Calculated properties

Crystal  Symmetry  measured  Method  V/N [Å3/atom]
KPdBrF₂  Cmcm  -  DFT-r2SCAN  18.7
C₁₄H₁₈N₄O₄S₂  P-1  volume = 10.50 Å³/atom (129 K, diffraction)  r2SCAN+rVV10  10.0